First-principles data

At the PET-OMat-S (machine-learned potential) level, InCuBr3 (space group P21/c) shows a modulus of rigidity (Hill average) of 4.46 GPa, an isotropic Young's modulus in the Voigt–Reuss–Hill (VRH) scheme of 11.45 GPa, a ν (Hill average) of 0.284, a longitudinal sound speed in the polycrystalline material of 1.779 km/s, a polycrystalline transverse sound velocity of 0.977 km/s and a Debye temperature (elastic) of 104.7 K.
At the DFT-PBE level, ordered In0.25Ga0.25Al0.5Sb (space group Cm) shows a K0 of 45 GPa.
According to PBE0@PBE, a sheet of GaS has a calculated smallest valence-to-conduction band gap at the same k-point of 4.136 eV.
According to DFT (LDA), GeSi2 (space group C2/m) (+3% uniaxial strain along [100], other dimensions held) (remark: doubtful: the gap is so narrow that the bands may be inverted) has a directional harmonic mean hole mass ⟨1/mh*⟩⁻¹ of 0.190 m_e.
At the rev-vdW-DF2 level, TaW2MoSe8 (space group Pmm2) shows an electronic density of states near the Fermi level (within about 0.4 eV) of 0.347 states/eV per atom.
At the GFN1-xTB (tight binding) level, a freestanding sheet of ordered W0.5Mo0.5S2 (-0.75% biaxial strain in its plane) shows an E(ε) − E(0) of 1.306 meV/atom and a mean in-plane 2D stress (positive = tensile) of -0.947 N/m.
According to MACE-MPA-0 (machine-learned potential), SbGaN2 (space group P3m1) has a volume of 17.3 Å3/atom.
At the revPBE level, In2AsP (space group P-4m2) shows a formation energy per atom of -0.25 eV per atom.
According to DFT-HSE06, IrCoSi2 (space group P21) (on the lattice of IrCoGe2) has a calculated Eg of 0.00 eV.
Experimentally, ZrS3 (P21/m) has a = 5.111, b = 3.618, c = 8.973 Å (powder XRD at room temperature, on the paper's own axes) and a density of 3.66 g/cm³ (monoclinic, 298 K). According to r²SCAN+D3(BJ), ZrS3 (space group P21/m) has a cell length a of 5.137 angstrom, a cell parameter along the b axis of 3.633 angstrom, a lattice parameter c of 8.992 angstrom, a density of 3.738 g/cm3, a ⟨dNN⟩ of 2.336 angstrom and an interaxial angle β in the conventional cell of 97.25 °.
According to DFT-PBE, TaNb2N3 (space group Cmcm) (Cmcm order with 44% unlike pairs) has a volume of 10.7 Å3/atom.
At the MS2 level, PtPdSi2 (space group P21/m) (remark: doubtful: it includes the strain energy of another functional's geometry) shows a formation energy per atom of -0.51 eV per atom.
In the lab, Ni (Fm-3m) shows a Poisson's ratio of 0.31 (polycrystal, 295 K), a longitudinal speed of sound of 5.63 km/s (293 K, isotropic solid) and a transverse speed of sound of 3000 m/s (298 K). In the lab, Ni (fcc, Fm-3m) shows a shear modulus of 76 GPa, a Young's modulus of 210 GPa and an ordered moment of 0.6 μB (for Ni, 0 K, neutron diffraction). According to DFT-PBE, Ni (space group I4/mmm) has a modulus of rigidity (Hill average) of 78.31 GPa, an isotropic Young's modulus in the Voigt–Reuss–Hill (VRH) scheme of 207.6 GPa, a maximum atom-resolved spin moment of 0.149 Bohr magnetons, a ν (Hill average) of 0.325, a longitudinal sound speed in the polycrystalline material of 5.797 km/s and a polycrystalline transverse sound velocity of 2.950 km/s.
According to DFT-PBE, CoNi3Si4 (space group Pmc21) (+2.4% biaxial strain in the (001) plane) has an electronic density of states near the Fermi level (within about 0.4 eV) of 0.321 states/eV per atom, an E(ε) − E(0) of 8.745 meV/atom and an average in-plane stress (tensile positive) of 4.947 GPa.
At the DFT-r2SCAN level, LiMg2Ag (space group Fm-3m) (+1.5% uniaxial strain along [111], other dimensions held) shows a calculated Eg of 0.00 eV.
According to PBE+D3(BJ), Sb2AsPF (space group C2/m) has an electronic density of states near the Fermi level (within about 0.2 eV) of 0.165 states/eV per atom.